Calculated properties

Task: estimate the DFT-PBE result for Nb2AlC MAX phase (space group P63/mmc).
Answer: theoretical density 6.372 g/cc, average distance from each atom to its closest neighbor 2.358 Å, unit cell dimension a 3.116 Å, lattice constant c 13.93 Å and ⟨d⟩ from the Nb site to its 3 NNs 2.185 Å
Experiment gives it a density of 6.34 g/cm³ (polycrystal) and a = 3.107, c = 13.888 Å (X-ray diffraction).

Task: estimate the DFT-PBEsol result for Ni2AsBr (space group P-6m2) (at a pressure of 10 GPa).
Answer: unit cell dimension a 3.515 Å, lattice constant c 5.373 Å, theoretical density 7.862 g/cc, average distance from each atom to its closest neighbor 2.398 Å, shortest center-to-vertex distance in the Ni coordination polyhedron 2.359 Å and longest Ni–neighbour distance in the first coordination sphere 2.514 Å